formula; symmetry; method; result; lab value
Hf6MoWCo4; I4/mmm, #139; r2SCAN; "density 13.41 g/cm³; mean distance to the nearest neighbour 2.751 Å; lattice constant a 4.540 Å; lattice constant c 19.05 Å; mean distance from the Hf site to its first shell of neighbours 2.747 Å"; -
Cs2Pb2I3Cl2Br; Amm2; r2SCAN; "density 4.696 g/cm³; mean distance to the nearest neighbour 3.152 Å; lattice constant a 6.405 Å; lattice constant b 12.11 Å; lattice constant c 11.05 Å; mean distance from Cl to its 2 nearest neighbours 2.880 Å"; -
Ti2CrH2; I4/mmm, #139; r2SCAN; "density 5.056 g/cm³; mean distance to the nearest neighbour 2.049 Å; lattice constant a 3.124 Å; lattice constant c 10.08 Å; mean distance from the Cr site to its 8 nearest neighbours 2.633 Å"; -
β-TaNO; P21/c, #14; PBEsol; "density 11.02 g/cm³; mean distance to the nearest neighbour 2.023 Å; lattice constant a 4.958 Å; lattice constant b 5.028 Å; lattice constant c 5.178 Å; β of the conventional cell 99.82 °"; a = 4.967, b = 5.035, c = 5.183 Å (baddeleyite (monoclinic), 300 K, powder XRD, on the paper's own axes)